Calculated properties

Calculations on Cd₂ZnTe₃ (space group P3m1, no. 156) with r²SCAN yield an average volume per atom of 32.7 Å³/atom.
Calculations on Pd₃P₂S₈ (space group P-3m1, no. 164) (-1.5% biaxial strain in the (0001) plane) with PBE+D3(BJ) yield an electron band mass of 1.05 m₀.
With SevenNet-l3i5 (machine-learned potential), we obtain for vacancy-ordered double perovskite Cs₂WCl₆ a modulus of rigidity (Hill average) of 3.34 GPa, an isotropic Young's modulus in the Voigt–Reuss–Hill (VRH) scheme of 8.99 GPa, an elastic constant C11 of 12.55 GPa, an elastic constant C12 of 8.22 GPa, an elastic constant C44 of 4.48 GPa and a Poisson's ratio (Voigt–Reuss–Hill average) of 0.345.
When unstrained SiC (4H, P63mc) is measured, the electronic permittivity is 6.78 (along c). Calculations on 4H-SiC (+2.4% biaxial strain in the (0001) plane, other dimensions held) with GGA-PBE yield a lowest optical-branch frequency at the BZ center (negative for an imaginary mode) of 190.4 cm⁻¹ and a relative permittivity εr (electronic contribution, averaged over directions) of 7.265.
Calculations on EuZnSn (space group Immm, no. 71) with GGA-PBEsol yield a formation energy from the elements of -0.55 eV per atom.
Calculations on ordered PtGe₀.₅Si₀.₅ (space group Pmc2₁, no. 26) (-0.75% uniaxial strain along [010]) with MACE-MPA-0 (machine-learned potential) yield an average volume per atom of 15.9 Å³/atom.
With GGA-PBEsol, we obtain for ordered In₀.₄Ga₀.₆As₀.₄Sb₀.₆ (space group Cm, no. 8) (on the lattice of In2Al3As2Sb3) a computed bandgap energy of 0.00 eV.
With r²SCAN, we obtain for ZnSiN2 (space group R3m) (at 5 GPa) a harmonic mean of the directional hole effective masses of 0.708 m₀.
Experimentally, CdCl2 (R-3m) has a formation enthalpy of -391 kJ/mol (298 K, thermochemical tables). Calculations on CdCl₂ (space group P-4m2, no. 115) with PBE+D3 (remark: doubtful: it includes the strain energy of another functional's geometry) yield a formation energy from the elements of -1.11 eV per atom.
Calculations on La2NiZnO6 (space group R-3) (+3% uniaxial strain along [0001], other dimensions held) with rSCAN yield a computed bandgap energy of 1.23 eV.
With PET-OMat-S (machine-learned potential), we obtain for ordered InP₀.₅As₀.₅ (space group Pmn2₁, no. 31) a modulus of rigidity (Hill average) of 28.25 GPa, an isotropic Young's modulus in the Voigt–Reuss–Hill (VRH) scheme of 71.88 GPa, a Poisson's ratio (Voigt–Reuss–Hill average) of 0.272, a hardness (Vickers, empirical estimate) of 4.266 GPa, a polycrystalline longitudinal sound velocity of 4.259 km s⁻¹ and a polycrystalline shear wave velocity of 2.383 km s⁻¹.
Calculations on rutile SnO₂ (+3% biaxial strain in the (001) plane, other dimensions held) with GGA-PBE yield a lowest optical-branch frequency at the BZ center (negative for an imaginary mode) of 115.7 cm⁻¹.
With r²SCAN, we obtain for Hf3Ni2Si3 (space group Cmcm) (+0.5% biaxial strain in the (001) plane) a density of states N(E) averaged over approximately EF ± 0.4 eV of 0.441 states/eV per atom.
Calculations on ordered Mo₀.₄W₀.₆N (space group P-6m2, no. 187) with PET-OMat-S (machine-learned potential) yield a formation energy from the elements of -0.29 eV per atom.
In experiments on ZnSe (F-43m), the bulk modulus is 61.8 GPa. Calculations on 2H-ZnSe (started as wurtzite) with GGA-PBEsol yield a bulk modulus of 66 GPa.
Calculations on Fe3Co2Mn (space group P4/mmm) with GGA-PBEsol yield a total magnetic moment per atom of 1.99 μ_B/atom.
Calculations on Y₂InAs₃ (space group P-6m2, no. 187) (on the lattice of Y2GaAs3) with GGA-PBEsol yield a density of states N(E) averaged over approximately EF ± 0.2 eV of 0.208 states/eV per atom.
Calculations on CuCdZn₂O₄ (space group Pm, no. 6) with GGA-PBEsol yield a total magnetic moment per atom of 0.13 μ_B/atom.
Calculations on CdTiBi₂ (space group R-3m, no. 166) with GGA-PBEsol yield an average volume per atom of 25.1 Å³/atom.
With revPBE, we obtain for Li2IBr (space group P4/mmm) an electron band mass of 0.35 m₀.
Measurements on unstrained SiO2 (α-quartz, P3121) find a band gap of 8.9 eV. Calculations on α-quartz SiO₂ (space group P3₂21, no. 154) (-1.5% biaxial strain in the (0001) plane, other dimensions held) with MS2 yield a computed bandgap energy of 6.19 eV.
With r²SCAN, we obtain for rammelsbergite (NiAs₂) (space group Pnnm, no. 58) (+3.6% uniaxial strain along [010]) a lowest optical-branch frequency at the BZ center (negative for an imaginary mode) of 122.5 cm⁻¹.
Calculations on BiBa₂NbO₆ (space group P4/mmm, no. 123) with MACE-MPA-0 (machine-learned potential) yield a formation energy from the elements of -2.47 eV per atom.
With GW (G0W0@PBE), we obtain for ordered InSe₀.₅S₀.₅ (space group R3m, no. 160) a computed bandgap energy of 1.20 eV.